At the DFT-r2SCAN level, B4N2PAs (space group Pmm2) (remark: doubtful: the gap is so narrow that the bands may be inverted) shows a mean electron effective mass of 0.28 m_e.
According to r²SCAN+D3(BJ)-ATM, AsCdPSn (space group I212121) has a formation energy of -0.18 eV/atom.
At the DFT-PBEsol level, Mn2N (space group P63/mmc) (at 6 GPa) shows a lowest optical phonon at the zone centre (negative if imaginary) of 171.9 cm⁻¹.
According to DFT-PBEsol, InAl3P3Sb (space group P3m1) has an elastic constant C13 of 37.79 GPa, an elastic constant C33 of 144.2 GPa, an elastic constant C44 of 28.28 GPa, a Poisson's ratio (Hill average) of 0.286, a Vickers hardness (empirical estimate) of 5.327 GPa and a longitudinal speed of sound in a polycrystal of 5.713 km/s.
According to DFT-PBEsol, HfIn4W (space group F-43m) (remark: without LO-TO splitting) has a highest zone-center phonon frequency of 291 cm-1.
At the EAM (force field) level, Cu2AgAl3 (space group P4/mmm) (remark: doubtful: it relaxed to a cell whose proportions differ from the given one's by over 8%) shows an elastic constant C44 of 43.49 GPa, a Poisson's ratio (Hill average) of 0.355, a longitudinal speed of sound in a polycrystal of 5.166 km/s, a transverse speed of sound in a polycrystal of 2.447 km/s and an elastic Debye temperature of 329.7 K.
According to DFT-PBEsol, F4O2Rb2Te (space group I4/m) (remark: without LO-TO splitting) has a highest zone-center phonon frequency of 804 cm-1.
At the HSE12s level, W2PtPd3 (space group Pmm2) (on the lattice of Nb2PtPd3) shows a density of states within about 0.2 eV of the Fermi level of 0.433 states/eV per atom.
According to DFT-PBEsol, Au2CoCuSn2 (space group Immm) (-0.75% uniaxial strain along [100]) (remark: not the ground state) has a net magnetic moment of 0.14 μB/atom.
At the CHGNet 0.3.0 (machine-learned potential) level, DyV2O6 (space group P-31m) shows a volume of 11.9 Å³/atom.
At the HSEsol level, In4LaY (space group F-43m) shows a volume of 25.4 Å³/atom.
According to PET-OMat-S (machine-learned potential), GaAl4P2As3 (space group I-4m2) (+1.5% uniaxial strain along [110]) has an energy relative to the unstrained cell of 1.323 meV/atom and a uniaxial stress, positive in tension of 1.243 GPa.
At the DFT-HSE06 level, V3Mo5 (space group P4/mmm) shows a volume of 14.4 Å³/atom.
At the MACE-MPA-0 (machine-learned potential) level, Ba2La2O5 (space group C2/m) (remark: without LO-TO splitting) shows a highest zone-center phonon frequency of 448 cm-1.
According to MACE-MPA-0 (machine-learned potential), TaNi2Al (space group Immm) has a highest zone-centre vibration of the computed cell of 290.2 cm⁻¹.
According to r²SCAN+D3(BJ), AuCsH3 (space group I4/mmm) has a mean electronic relative permittivity of 4.152, a long-wavelength refractive index (mean over directions) of 2.038 and a birefringence (extraordinary less ordinary index) of -0.114.
Experiment gives unstrained SrO (Fm-3m) a band gap of 5.8 eV. According to DFT (LDA), rock-salt SrO (space group Fm-3m) (+0.8% biaxial strain in the (001) plane) has a calculated band gap of 3.08 eV.
At the HSEsol level, BeMn3S4 (space group Cm) shows a net magnetic moment of 0.00 μB/atom.
According to r²SCAN+D3(BJ), ordered PtS0.5Se1.5 (space group Cm) (remark: without LO-TO splitting) has a highest zone-center phonon frequency of 315 cm-1.
At the DFT (LDA) level, HfNZr2 (space group C2) shows a density of states within about 0.2 eV of the Fermi level of 0.619 states/eV per atom.
At the DFT-HSE06 level, BaHNSr (space group R3m) shows a volume of 21.8 Å³/atom.
At the DFT (LDA) level, CaI6Pb2 (space group C2/m) shows a volume of 38.8 Å³/atom.
When SnS (alpha-SnS, orthorhombic Pnma) is measured, the band gap is 1.05 eV. According to DFT (LDA), rock-salt SnS (space group Fm-3m) (remark: doubtful: the cell's symmetry or starting geometry may have kept it from a lower structure) has a calculated band gap of 0.00 eV.
At the DFT-PBEsol level, ordered Cd0.2Zn0.8Te (space group P3m1) shows a formation energy of -0.38 eV/atom.